Computed values

* BaSrPt in R3̄m: vdW-DF-cx volume per atom 40 A^3/atom
* Rb₅LaBi₄Te₁₀ in C2/m: hybrid DFT (HSE06) calculated energy gap including spin-orbit interaction 1.20 eV
* Th₄Fe₄AlSi₃ in P4mm, (001) face: RPBE (remark: on the first side of (001), next to Th) RPBE energy barrier for dissociative chemisorption of N₂(g) 0.33 eV
* Sr₂ZrMoO₆ in P2₁/c: hybrid DFT (HSE06) calculated direct band gap 1.64 eV
* Ti4CuAu3 in Pmma: DFT (r2SCAN) bulk modulus B 144 GPa
* ilmenite-type TiSnO₃ in R3̄: r2SCAN+rVV10 calculated E_gap 1.2 eV; vs measured: band gap 1.82 eV (powder, diffuse reflectance)
* chalcopyrite silver selenogallate in I4̄2d, (110) face, slab: large: the study of adsorption in HSE06+D4 (starting from r2SCAN's structures) hydrogen adsorption energy E_ads at the HSE06-D4 level 0.92 eV
* CaCoSi2 in R-3m, (0001) surface: DFT (r2SCAN) r2SCAN molecular adsorption energy of NH₃ -0.78 eV
* Ca₃CdO₄ in C2/m: hybrid DFT (HSE06) calculated direct band gap 4.53 eV, calculated energy gap including spin-orbit interaction 4.27 eV, ρ 4.54 g/cm3, decomposition energy ΔEd (compound minus competing phases) 1 meV/atom
* ScV₅O₁₄ in P4/n: r2SCAN+U ρ 3.17 g/cm3
* Na₃CuAgTlAs₂ in P1: DFT (r2SCAN) net spin moment 0.0 Bohr magnetons per atom
* Ag₂HgSnSeS₃ in Cm: r2SCAN+rVV10 calculated E_gap 0.2 eV
* RhTiVO6 in P-421m: DFT (r2SCAN) ρ 5.34 g/cm3, decomposition energy ΔEd (compound minus competing phases) 40 meV/atom, E_coh 5.84 eV/atom
* Ca₃Sc₈In₃Se₈S₈ in R3̄m, (0001) face: r2SCAN+rVV10 workfunction 3.7 eV
* NdCu₂O₄ in C2/c, (010) face: DFT (r2SCAN) (remark: 4f levels left out) IP 4.6 eV
* Ag2Mg7SnTe10 in P2: hybrid DFT (HSE06) calculated direct band gap 1.09 eV, calculated energy gap including spin-orbit interaction 0.96 eV